Calculations on rock-salt CsF (space group Fm-3m) with PBEsol yield a bulk modulus of 26 GPa. In the lab, it shows a bulk modulus of 23.5 GPa (rock-salt).
Calculations on MoW₂Ta (space group #216) with PET-OMAD-S (machine-learned potential) yield a bulk modulus of 260 GPa.
Calculations on TaAs2 (space group I4/mmm) with PBEsol yield a bulk modulus of 160 GPa.
With PBEsol, we obtain for WHfSi (space group #156) a bulk modulus of 165 GPa.
Calculations on AlYN₂ (space group #156) ((0001) in-plane biaxial strain of -1.5%) with PBEsol yield a bulk modulus of 145 GPa.
Calculations on NbTaSi (space group #156) with MACE-MPA-0 (machine-learned potential) yield a bulk modulus of 149 GPa.
With PBE, we obtain for L12 Ir₃Nb a bulk modulus of 316 GPa.
With PBEsol, we obtain for BeZnS2 (space group P3m1) a bulk modulus of 85 GPa.
Calculations on layered RhLiO₂ ((0001) in-plane biaxial strain of -3%) with PBEsol yield a bulk modulus of 149 GPa.
With PBEsol, we obtain for GaBNP (space group #156) a bulk modulus of 167 GPa.
Calculations on RhAl (space group #166) with PBEsol yield a bulk modulus of 213 GPa.
With PET-OMAD-S (machine-learned potential), we obtain for TlSe-type thallium indium ditelluride (space group #140) a bulk modulus of 24 GPa. When TlInTe2 (I4/mcm) is measured, the bulk modulus is 19.4 GPa (tetragonal TlSe-type (B37), powder, high-pressure synchrotron XRD).
With rev-vdW-DF2, we obtain for B2 SiOs a bulk modulus of 288 GPa.
With PET-OMAD-S (machine-learned potential), we obtain for AlCu₂Li (space group #225) a bulk modulus of 91 GPa.
With PBEsol, we obtain for NbTi₃N₄ (space group #221) a bulk modulus of 310 GPa.
With PBEsol, we obtain for NiCu2Al (space group F-43m) a bulk modulus of 169 GPa.
Calculations on ordered TlBiTe₁.₅Se₀.₅ (space group #8) with PET-OMAD-S (machine-learned potential) yield a bulk modulus of 32 GPa.
Calculations on AlN (aluminum nitride) (ε_[11̄00] = -1.2%, uniaxial) with PBEsol yield a bulk modulus of 207 GPa. Measurements on unstrained AlN (wurtzite, P63mc) find a bulk modulus of 220 GPa.
Calculations on BGaP2 (space group P-4m2) with PET-OMat-S (machine-learned potential) yield a bulk modulus of 110 GPa.
With r²SCAN, we obtain for Ir3Cu (space group P-6m2) a bulk modulus of 306 GPa.
With PET-OMAD-S (machine-learned potential), we obtain for ZnO (space group F-43m) a bulk modulus of 143 GPa. Experimentally, ZnO (zincite, P63mc) has a bulk modulus of 142.6 GPa (single crystal, 298 K, adiabatic, constant electric field).
With r²SCAN, we obtain for δ′-niobium nitride (space group #194) a bulk modulus of 334 GPa. When NbN (hexagonal epsilon-NbN, P63/mmc) is measured, the bulk modulus is 360 GPa (powder, synchrotron XRD in diamond-anvil cell).
With PBEsol, we obtain for CuAu-ordered Ga₀.₅Al₀.₅N (space group #115) a bulk modulus of 195 GPa.
Calculations on GaYN₂ (space group #156) ((0001) in-plane biaxial strain of -2%) with PBEsol yield a bulk modulus of 139 GPa.